Simulation summary

NiCuLaGe2 (P4/nmm), (100) slab, 4.2 Å film / DFT-r2SCAN / surface energy 1.23 J/m²
fergusonite LuNbO4 (C2/c) / DFT-HSE06 / calculated band gap 5.30 eV
Al2In4NP5 (Pm), substitutional Si impurity at the P site (site 4 of 5), 1 in 10 / PET-OMat-S (machine-learned potential) / substitution energy 1.86 eV
MnRu4Ge3 (I4/mmm), Al substituting for Ge (14-fold site), 1 in 12 / DFT-r2SCAN / density of states within about 0.4 eV of the Fermi level 0.435 states/eV per atom / net spin moment of the cell 0.021 μB / largest spin moment on one atom 3.432 μB
Rb6TeSF2 (Fm-3m) / PET-MAD-S 1.6+D3(BJ) (machine-learned potential) / formation energy -1.92 eV per atom
Al3GaN3Sb (P3m1), two-dimensional structure, 2 layers / r2SCAN+rVV10 (remark: doubtful) / cleavage energy 0.65 J/m²
IrCuS2 (P21/m), (100) slab, 11.8 Å film / HSE12 / ionization potential 6.08 eV
SnPb7S4Se4 (P2/m), neutral Se vacancy, 32-atom cell / DFT-r2SCAN / calculated gap between filled and empty levels 0.000 eV
AuGa2Se4 (P-42m), neutral Ga interstitial, 28-atom cell, from the pure elements / MS-PBEl (remark: doubtful: it includes the strain energy of another functional's geometry) / formation energy -1.38 eV
Au3Zr (Pmmn), (100) slab, 4.8 Å film / EAM (force field) / surface energy 0.99 J/m²
AlMg2NaSe3S (Cm) / DFT-HSE06 (remark: doubtful) / hole mass (harmonic mean over directions) 1.706 m_e
Y4CN (Imma), (110) surface, 10.0 Å film / DFT-PBEsol / surface energy 1.01 J/m²
orthorhombic PtSi / rMS-RPBEl / formation energy -0.69 eV per atom [experimental value: formation enthalpy -120 kJ/mol, or -0.62 eV/atom (298.15 K)]
Rh2PtIn (P4/mmm), Cd substituting for In, 1 in 8 / r2SCAN+D3(BJ)-ATM+SOC / substitution energy 0.89 eV
KCO (I4/mmm) / DFT-HSE06 / lattice constant a 3.957 Å / lattice constant c 12.82 Å / density 2.221 g/cm³ / mean distance to the nearest neighbour 1.727 Å / mean distance from K to its 9 nearest neighbours 2.897 Å
ZnTe, substitutional Sc impurity at the Zn site, 1 in 16 / DFT-PBEsol / substitution energy -0.12 eV
AgPdSr2, (110) surface slab, about 13 Å thick, with Au for the outermost Ag / DFT-r2SCAN / work function 2.48 eV
Rb4K2Fe2O5 (Cm), In substituting for Fe (site 1 of 2), 1 in 4 / DSH / calculated gap between filled and empty levels 1.093 eV / net spin moment of the cell 3 μB / largest spin moment on one atom 3.787 μB
V3O7 (Pmmn), neutral vanadium vacancy (8-fold site), 40-atom cell / r2SCAN+D3(BJ) (remark: doubtful) / largest spin moment on one atom 0.804 μB
Cu2Ba3Rb2Sb2S10 (P-1) / DFT (LDA) / calculated widest gap near the Fermi level 1.374 eV / calculated gap between filled and empty levels 1.374 eV
wurtzite GaAs (P63mc), substitutional Ag impurity at the Ga site, 1 in 18 / DFT-HSE06 (remark: doubtful: it includes the strain energy of another functional's geometry) / substitution energy 2.74 eV
wolframite-type MoZnO4, substitutional Mg impurity at the Mo site, 1 in 4 / DD-RSH-CAM (remark: doubtful) / calculated widest gap near the Fermi level 1.101 eV [experimental value: undoped MoZnO4 (wolframite, P2/c): band gap 3.22 eV]
2H-MoSe2 (P63/mmc), substitutional Li impurity at the Mo site, 1 in 8 / r2SCAN+rVV10 (remark: doubtful: the moment doesn't fit the electron count, so bands are partly filled on this k-mesh) / net spin moment of the cell 2.874 μB / largest spin moment on one atom 0.531 μB
Bi2Li4NaCs (P3m1) / PET-MAD-S 1.6+D3(BJ) (machine-learned potential) / bulk modulus 17 GPa